Computed values

At the PBE level, PtAu [R-3m] (+1.6% biaxial strain in the (0001) plane, other dimensions held) shows a DOS near E_F (about ±0.2 eV) of 0.624 states/eV per atom and a mean Fermi velocity ⟨v_F⟩ of 6.001 10⁵ m/s. According to PBE, CaCNi3 [Pm-3m] has a DOS near E_F (about ±0.2 eV) of 0.978 states/eV per atom, a degree of spin polarisation around E_F of -17.03 %, a largest local spin magnetic moment μ_spin of 0.115 μ_B, a Hill shear modulus of 27.39 GPa, an aggregate Young's modulus Y (VRH) of 77.30 GPa and a stiffness matrix element C11 of 226.5 GPa. According to r2SCAN+rVV10, CoNiSi2 [Pmn21] has a DOS near E_F (about ±0.2 eV) of 0.301 states/eV per atom. At the PBEsol level, Tl2SbBi [P-4m2] shows a DOS near E_F (about ±0.2 eV) of 0.177 states/eV per atom and a mean Fermi velocity ⟨v_F⟩ of 5.892 10⁵ m/s. At the LDA level, MnVSb2Br2 [Pm] (remark: doubtful: the cell isn't fully relaxed) shows a DOS near E_F (about ±0.2 eV) of 0.769 states/eV per atom, a degree of spin polarisation around E_F of 17.01 % and a largest local spin magnetic moment μ_spin of 2.961 μ_B. At the WC level, CoPtPd2Si4 [Pm] shows a DOS near E_F (about ±0.2 eV) of 0.267 states/eV per atom. According to PBE, Os [P63/mmc] (at 4 GPa) has a DOS near E_F (about ±0.2 eV) of 0.593 states/eV per atom, a mean Fermi velocity ⟨v_F⟩ of 7.771 10⁵ m/s, a ħω_p (directional average) of 8.433 eV, a basal-plane Drude plasma energy ħω_p of 7.948 eV, a free-carrier plasma energy in the c direction of 9.329 eV and a (ρλ)_avg over directions of 5.554 10⁻¹⁶ Ω m². According to PBEsol, Ru3Ni [P-6m2] (+2% biaxial strain in the (0001) plane) has a DOS near E_F (about ±0.2 eV) of 0.979 states/eV per atom, a mean Fermi velocity ⟨v_F⟩ of 4.090 10⁵ m/s, an energy difference ΔE with respect to the unstrained lattice of 19.19 meV atom⁻¹ and an average in-plane stress (σ_xx + σ_yy)/2 (tensile > 0) of 11.63 GPa. According to LDA, Mn2AlB2 MAB phase [Cmmm] has a DOS near E_F (about ±0.2 eV) of 0.620 states/eV per atom, a degree of spin polarisation around E_F of 24.99 % and a largest local spin magnetic moment μ_spin of 0.375 μ_B. In the lab, Mn2AlB2 (Cmmm) shows an ordered moment of 0.71 μB (for Mn, 1.6 K, neutron powder diffraction). At the optB88-vdW level, La3Zn [Pm-3m] shows a DOS near E_F (about ±0.2 eV) of 1.195 states/eV per atom. According to PBE, WTiO4 [Cmmm] (+2.4% uniaxial strain along [001], other dimensions held) has a DOS near E_F (about ±0.2 eV) of 0.690 states/eV per atom, an energy difference ΔE with respect to the unstrained lattice of 6.900 meV atom⁻¹ and a uniaxial stress σ (positive in tension) of 8.425 GPa. According to r²SCAN, NaAg2 [Fd-3m] (at 2.5 GPa) has a DOS near E_F (about ±0.2 eV) of 0.261 states/eV per atom.